First-principles data

1. PtIr3Al4 in No. 229: HISS volume 13 Å³/atom
2. Sr2FeTaO6 in P4/mmm, +3% biaxial strain in the (001) plane: vdW-DF-cx (remark: doubtful) energy relative to the unstrained cell 24.34 meV/atom, mean in-plane stress, positive in tension 9.911 GPa
3. MnTeS2 in No. 166, +2% biaxial strain parallel to (0001), zero out-of-plane strain: PBEsol density of states within about 0.2 eV of the Fermi level 0.810 states/eV per atom, mean Fermi velocity 3.567 10⁵ m/s, spin polarisation near the Fermi level -34.28 %, largest spin moment on one atom 2.178 μB, magnetocrystalline anisotropy per volume (positive for an easy axis) -0.717 MJ/m³, orbital moment of the most magnetic element 0.009 μB
4. ScPd2Sb in No. 194: r2SCAN density of states within about 0.4 eV of the Fermi level 0.536 states/eV per atom, energy relative to the Fm-3m structure 22.37 meV/atom
5. CoPt in No. 164: LDA net magnetic moment 1.0 μB/atom; vs experimental value: CoPt (P4/mmm): saturation moment per atom 1.2 μB (magnetization)
6. Sr2BiI in P4/mmm: PBEsol bulk modulus 28 GPa
7. Ba2NiPtO6 in No. 156: HSE06 (remark: doubtful: it includes the strain energy of another functional's geometry) formation energy -1.7 eV/atom
8. Zr5C4O in No. 71: SevenNet-0 (machine-learned potential) (remark: without LO-TO splitting) highest zone-center phonon frequency 578 cm-1
9. SrAuP in I-4m2: HSE06 lowest optical phonon at the zone centre (negative if imaginary) 55.98 cm⁻¹
10. ScPt5Sb in No. 123, +3.6% strain along [100], no Poisson relaxation: PBEsol density of states within about 0.2 eV of the Fermi level 0.175 states/eV per atom, energy relative to the unstrained cell 17.92 meV/atom, uniaxial stress, positive in tension 9.045 GPa
11. GdInS2 in No. 166: PBEsol+SOC largest spin moment on one atom 6.729 μB, largest orbital moment on one atom, in size 0.039 μB
12. Ti4ZnRh in P4/nmm, +1.5% uniaxial strain along [110]: PET-OMAD-S (machine-learned potential) volume 15 Å³/atom
13. InScSe2 in No. 12: r2SCAN density of states within about 0.4 eV of the Fermi level 0.076 states/eV per atom
14. cubic nickel diphosphide: r2SCAN longitudinal speed of sound in a polycrystal 7.871 km/s, transverse speed of sound in a polycrystal 4.806 km/s, elastic Debye temperature 665.4 K
15. Ag2MnSeO6 in No. 146: PBEsol volume 12 Å³/atom
16. ordered Ti0.75Hf0.25C in No. 65: TM theoretical band gap 0.0 eV